First-principles data

- NbW₃S₇Se (P3m1), biaxially strained by -1.5% in the (0001) plane: rev-vdW-DF2 calculated band gap E_g 0.00 eV
- RbCdCl₂Br (P4/mmm), +2% axial strain in the [001] direction: HSE06 unit cell dimension a 5.221 Å, c lattice constant 5.656 Å, density 3.755 g cm⁻³, ⟨d_NN⟩ 2.870 Å, minimum first-shell coordination distance d_min of Cd 2.611 Å, longest Cd–neighbour distance in the first coordination sphere 2.828 Å
- SnSi₃Sb₄S₄ (P1): rev-vdW-DF2 density 4.175 g cm⁻³, ⟨d_NN⟩ 2.367 Å, unit cell dimension a 6.848 Å, b 6.870 Å, c lattice constant 7.890 Å, ⟨d_NN⟩ (Sb site, 3-fold coordination) 2.775 Å
- CoAl₂ (Fm3̄m): HSE12s volume per atom 14.4 Å^3/atom
- NOBr (Pnma): HSE06+D3(BJ) calculated min. direct gap 2.366 eV
- Na2ZnSiS4 (Pc), on the lattice of Ag2ZnSiS4: r2SCANh calculated min. direct gap 4.958 eV
- TiInCl6 (R-3): HSE06 ΔH_f -1.37 eV atom⁻¹
- As₂SSe₂ (R3̄m), at 8 gigapascals: N12-SX calculated band gap E_g 0.36 eV; vs expt.: As2SSe2 (amorphous) at ambient pressure: optical gap 1.62 eV (298 K, photon energy where absorption coefficient is about 8 cm-1, optical transmission)
- ZrPt2Ni (I4/mmm): HSE06 lowest zone-centre optic mode frequency (negative when imaginary) 108.1 cm-1
- Sr₃SnGe₅P₆ (Cm): HSE06 (remark: doubtful: it includes the strain energy of another functional's geometry) ΔH_f -0.43 eV atom⁻¹
- SrZrBiSbO₈ (Cm): WC hole effective mass m_h* harmonically averaged over directions 2.597 m0
- Ca₂CoPtN (P4/mmm): r²SCAN DOS within ~0.2 eV of E_F 0.392 states/eV per atom, Voigt–Reuss–Hill shear modulus 49.93 GPa, Hill Young's modulus E_H 128.0 GPa, C11 154.8 GPa, C12 38.07 GPa, C13 50.30 GPa
- Ca₃RhCu (P2₁/m), biaxially strained by +0.8% in the (100) plane: r²SCAN longest Cu–neighbour distance in the first coordination sphere 2.343 Å, perpendicular strain ε_⊥ along the (100) normal -0.836 %
- ScIn₂GaN₄ (Cmmm): GGA-PBEsol volume per atom 11.5 Å^3/atom
- Li2O (Pnma), -1.5% uniaxial strain along [001]: HSE06 volume per atom 7.5 Å^3/atom; vs expt.: unstrained Li2O (Fm-3m): volume 8.23 Å³/atom (diffraction)
- PdGe₃ (Pmmn): PET-OMat-S (machine-learned potential) (remark: doubtful: it relaxed to a cell whose proportions differ from the given one's by over 8%) volume per atom 18.3 Å^3/atom